First-principles data

FeP (space group C2/m) was studied in PBEsol, where its volume equals 11.1 Å³/atom. When FeP (Pna21) is measured, the volume is 11.65 Å³/atom (diffraction).

LaNiP₂Sc (space group No. 186) was studied in r2SCAN, where its volume equals 19.0 Å³/atom.

Within r2SCAN, AuBr₂Cl₂Na₅ (space group No. 12) is found to have a volume of 24.4 Å³/atom.

SrZnSn2 (space group P21/m) was studied in r2SCAN, where its volume equals 27.3 Å³/atom.

K₂Pd₃Te₄ (space group No. 69) was studied in HSE06, where its volume equals 31.1 Å³/atom.

TaSn2 (space group Fddd) was studied in r2SCAN, where its volume equals 22.3 Å³/atom. Measurements on it find a volume of 22.04 Å³/atom (diffraction).

calcium ruthenium trioxide (CaRuO₃) (space group No. 182) was studied in PBEsol, where its volume equals 13.1 Å³/atom. When CaRuO3 (Pnma) is measured, the volume is 11.29 Å³/atom (diffraction).

MgZnGe2P4 (space group I-4) was studied in PBEsol, where its volume equals 20.8 Å³/atom.

Ag₅SeTe₂ (space group No. 15) was studied in r²SCAN+D3(BJ)-ATM, where its volume equals 25.5 Å³/atom.

Within PBEsol, ordered Cd₀.₅Zn₀.₅GeAs₂ (space group No. 82) is found to have a volume of 23.7 Å³/atom.

Nb₂O₂S₆TiV (space group No. 12) was studied in r2SCAN, where its volume equals 17.5 Å³/atom.

ordered K₀.₅Na₀.₅NbO₃ (space group No. 123) was studied in r2SCAN, where its volume equals 12.5 Å³/atom.

Within SevenNet-l3i5 (machine-learned potential), B2 ScZn (space group Pm-3m) is found to have a volume of 18.8 Å³/atom. Measurements on it find a volume of 18.80 Å³/atom (diffraction).

Within rev-vdW-DF2, ordered Cd₀.₆₂₅Hg₀.₃₇₅O (space group No. 1) is found to have a volume of 14.4 Å³/atom.

PtCu2 (space group P-3m1) was studied in r2SCAN, where its volume equals 13.0 Å³/atom.

Within PET-MAD-S 1.6 (machine-learned potential), Pb₆S₂SeTe₃ (space group No. 5) is found to have a volume of 31.4 Å³/atom.

Within PBEsol, InO₄W (space group No. 14) is found to have a volume of 12.1 Å³/atom.

ZrAuAl2 (space group Cmcm) was studied in PET-OMat-S (machine-learned potential), where its volume equals 18.0 Å³/atom.

NTi₂V₂ (space group No. 123) was studied in PBEsol, where its volume equals 12.9 Å³/atom.

ordered Hf₀.₂₅Zr₀.₅Ti₀.₂₅Te₂ (space group No. 10) was studied in r²SCAN+D3(BJ), where its volume equals 29.8 Å³/atom.

Within PET-OMat-S (machine-learned potential), tungsten diarsenide (WAs₂) (space group No. 36) is found to have a volume of 17.4 Å³/atom.

Within r2SCAN, Ce4Cu3PtIn2 (space group Amm2) is found to have a volume of 22.3 Å³/atom.

Within N12, AlC₄Ta₂Zr (space group No. 1) is found to have a volume of 10.8 Å³/atom.

AgLaYZn (space group No. 99) was studied in r2SCAN, where its volume equals 25.0 Å³/atom.